DFT results

barite-type PbSO$_4$ by r²SCAN+rVV10 -> a 8.404 Å, cell parameter along the b axis 5.366 Å, length of lattice vector c 6.922 Å [lab value: a = 8.48 Å (synchrotron powder XRD, on the paper's own axes)]
alpha-CdSO4 (space group Pmn21) by GGA-PBEsol -> E$_f$ -1.4 eV per atom [lab value: formation enthalpy -933.2 kJ/mol (powder, standard thermochemical table)]
Pb$_7$O$_4$(BO$_3$)Br$_3$ (space group C2/c, monoclinic) by GGA-PBEsol -> a 16.129 Å, cell parameter along the b axis 8.910 Å, length of lattice vector c 21.271 Å, crystallographic angle β 97.09 degrees
antifluorite Na$_2$Te by r²SCAN0 -> a 7.268 Å [lab value: a = 7.31 Å (fluorite, X-ray diffraction)]
brown phase BaNd$_2$CuO$_5$ by PBE0 (remark: 4f moments left out) -> net magnetization 0.1 Bohr magnetons per atom
Tl$_2$Te$_3$ (space group Cc, monoclinic) by r²SCAN+rVV10 -> mean atomic volume 35 Å³/atom [lab value: volume 32.91 Å³/atom (diffraction)]
CdI2-type MnI$_2$, on the r2SCAN+U+rVV10 structure by r²SCANh -> calculated smallest direct gap 3.40 eV [lab value: MnI2 (P-3m1): band gap 4.4 eV (film, 1 layer, scanning tunnelling microscopy and spectroscopy)]
ferberite (FeWO$_4$) by vdW-DF-cx -> a 4.652 Å, cell parameter along the b axis 5.665 Å, length of lattice vector c 4.931 Å, crystallographic angle β 89.30 degrees [lab value: a = 4.742, b = 5.722, c = 4.971 Å (synchrotron powder XRD, on the paper's own axes)]
CeSn3 (space group Pm-3m) by r²SCANh -> local spin moment on Ce 1.01 μB
Na2SO3 (space group P-3) by HSE -> mean atomic volume 13 Å³/atom [lab value: volume 13.10 Å³/atom (diffraction)]
Be4Si2O7(OH)2 (space group Cmc21) by r²SCAN+D3 -> mean atomic volume 9 Å³/atom [lab value: volume 8.94 Å³/atom (diffraction)]
rock-salt EuS by vdW-DF-cx -> mean atomic volume 24 Å³/atom [lab value: volume 26.58 Å³/atom (diffraction)]
Ba$_2$Cu$_3$O$_4$Cl$_2$ (space group I4/mmm, tetragonal) by B3LYP -> mean atomic volume 20 Å³/atom [lab value: volume 19.10 Å³/atom (diffraction)]
BiSbTeSe$_2$ (space group R3m, rhombohedral) by PBE+D3 -> E$_f$ -0.3 eV per atom
Magnéli phase V$_4$O$_7$ by B3LYP (remark: in its own antiferromagnetic order) -> net magnetization 0.0 Bohr magnetons per atom
O3-LiCoO2 by PBE+D3 -> a 2.827 Å, length of lattice vector c 13.791 Å [lab value: a = 2.82, c = 14.06 Å (layered)]